Simulation summary

HISS run on Ba4Cu2AsP (space group No. 10) (remark: doubtful) finished: hole mass (harmonic mean over directions) = 1.170 m_e
HSE06 hybrid DFT run on Sc2GaAlN4 (space group No. 10), ε = +2% along [100], all other strain components zero finished: calculated smallest direct gap = 2.349 eV
DFT (PBEsol) run on ZnIn2SnP4 (space group No. 121) finished: bulk modulus = 70 GPa
r2SCAN meta-GGA run on SrCuSn3 (space group I4mm), on the lattice of SrCuGe3 finished: resistivity times mean free path, ρλ (along c) = 67.97 10⁻¹⁶ Ω m²
DFT (PBEsol) run on Ag2Al2Se3Te (space group No. 5) finished: energy of formation = -0.49 eV/atom
DFT-LDA run on BaZn3Si (space group No. 160), with the lattice vectors of BaAu3Si (remark: doubtful) finished: density of states within about 0.2 eV of the Fermi level = 0.568 states/eV per atom
HSE06+D3 run on Bi2OS2 (space group P4/nmm), +2% biaxial strain in the (001) plane finished: calculated smallest direct gap = 1.290 eV, energy relative to the unstrained cell = 9.728 meV/atom, mean in-plane stress, positive in tension = 3.694 GPa; vs observed: Bi2OS2 (P4/nmm): optical gap 0.99 eV (from a Tauc plot that assumes a direct transition, at an unstated temperature, by diffuse reflectance, on a powder)
DFT (PBEsol) run on Ba4SiGeO4Se4 (space group No. 6) finished: mean electron mass = 0.45 m_e
MACE-MPA-0 (machine-learned potential) run on ScCu4ZnAl2 (space group P4/mmm) finished: energy of formation = -0.25 eV/atom
HSE06 hybrid DFT run on V2Ru3Cu (space group No. 123) finished: calculated band gap = 0.00 eV
r2SCAN meta-GGA run on Sr2PtGe (space group No. 38) finished: electron-phonon coupling constant λ = 0.436, electrons' mean free path at 300 K = 4.500 nm
r2SCAN meta-GGA run on AlNiF6 (space group R-3) (remark: without LO-TO splitting) finished: top optical phonon = 648 cm-1
HSE06 hybrid DFT run on orthorhombic PdSi, under biaxial strain of -2.4% in the (100) plane (remark: doubtful) finished: energy relative to the unstrained cell = 16.97 meV/atom
r2SCAN meta-GGA run on CsPdO6Cl (space group No. 149) finished: energy of formation = -0.19 eV/atom
HSE06 hybrid DFT run on chalcopyrite MgGeP2 finished: volume = 21.9 Å³/atom
RPA@r2SCAN run on KLi2P (space group R-3m) (remark: doubtful: it includes the strain energy of another functional's geometry) finished: energy of formation = -0.66 eV/atom
DFT (PBEsol) run on CsAlTe2 (space group C2/c) finished: volume = 39.5 Å³/atom
DFT-LDA run on YScO4 (space group Cm), at 6 GPa finished: calculated smallest direct gap = 3.776 eV
CHGNet 0.3.0 (machine-learned potential) run on Nb3CuAu2Zn6 (space group Cmmm), -3.6% uniaxial strain along [010] finished: volume = 15.7 Å³/atom
r2SCAN-L run on β-AuSe, uniaxial strain ∥ [001]: +1% finished: density of states within about 0.2 eV of the Fermi level = 0.062 states/eV per atom
r2SCAN meta-GGA run on RbK2LaCl6 (space group R3), +1.5% uniaxial strain along [0001] (remark: without LO-TO splitting) finished: top optical phonon = 242 cm-1
evGW@r2SCAN run on RbSe (space group No. 71), with the lattice vectors of KSe finished: calculated smallest direct gap = 4.292 eV
r2SCAN meta-GGA run on ecandrewsite (ZnTiO3), under biaxial strain of +2.4% in the (0001) plane finished: calculated smallest direct gap = 3.472 eV; vs observed: unstrained ZnTiO3 (R-3): band gap 3.06 eV
r2SCAN meta-GGA run on ordered Zn0.5Cd0.5O (space group No. 123), uniaxial strain ∥ [001]: +3.6% (remark: without LO-TO splitting) finished: top optical phonon = 442 cm-1
HSE06 hybrid DFT run on ScTiW4 (space group F-43m) (remark: doubtful: it includes the strain energy of another functional's geometry) finished: energy of formation = 0.09 eV/atom
PET-MAD-S 1.6 (machine-learned potential) run on MgInAlSe4 (space group No. 82) finished: lowest optical phonon at the zone centre (negative if imaginary) = 74.87 cm⁻¹
HSE06 hybrid DFT run on RbNaMgSe2 (space group I-4m2) finished: calculated smallest direct gap = 3.089 eV
DFT (PBEsol) run on TaIrPtZn (space group No. 119) finished: lowest optical phonon at the zone centre (negative if imaginary) = 120.7 cm⁻¹
PET-OMat-S (machine-learned potential) run on InGaAlSb3 (space group No. 156) finished: shear modulus (Hill average) = 22.32 GPa, Young's modulus (Hill average) = 56.88 GPa, elastic constant C11 = 74.44 GPa, elastic constant C12 = 27.17 GPa, elastic constant C13 = 22.78 GPa, elastic constant C33 = 84.05 GPa
DFT (PBEsol) run on In2B4As3Bi3 (space group No. 156) finished: lowest optical phonon at the zone centre (negative if imaginary) = 29.01 cm⁻¹
DFT-LDA run on YTeBr (space group No. 59), under biaxial strain of +1% in the (001) plane finished: calculated smallest direct gap = 1.395 eV
HSE06 hybrid DFT run on Al2PSbO8 (space group No. 65) finished: calculated smallest direct gap = 4.151 eV